First-principles data

Crystal	Space group	Case	expt.	Theory	Atomic volume [A^3/atom]
Pd$_6$SbTe$_2$	I4mm, tetragonal	-	-	PET-MAD-S 1.6 (machine-learned potential)	19.2
TiRh$_4$Zn$_2$Ge	P4/mmm, tetragonal	-	-	r2SCAN	13.6
MgBAsO5	P3121	-	-	r2SCAN	10.3
ordered Ba$_{0.5}$Sr$_{0.5}$AgAuSnSe$_4$	P2, monoclinic	-1% (001) biaxial strain	-	r2SCAN	28.5
Ga6AlAs6Sb	R3m	-1.5% biaxial strain in the (11-20) plane	-	PBEsol	23.1
ZnSe	P42/mnm	-0.75% biaxial strain in the (100) plane	unstrained ZnSe (F-43m): volume = 22.76 Å³/atom (diffraction)	HSE06	24.2
Ag$_3$BiSe$_4$	C2/m, monoclinic	-	-	PET-OMAD-S (machine-learned potential)	22.2
ordered In$_{0.4}$Al$_{0.6}$P	R3m, rhombohedral	-	-	PET-MAD-S 1.6 (machine-learned potential)	22.5
VRuCoGa	F$\bar{4}$3m, cubic	-	-	PBEsol	12.4
Sb$_2$GaP$_3$	Immm, orthorhombic	-	-	PBEsol	19.8
Ru$_3$Ga$_2$B$_2$	Cmmm, orthorhombic	+3.6% axial strain in the [001] direction	-	PET-OMAD-S (machine-learned potential)	11.3
CdSn$_4$Se$_5$	I4/mmm, tetragonal	-	-	PBEsol	25.6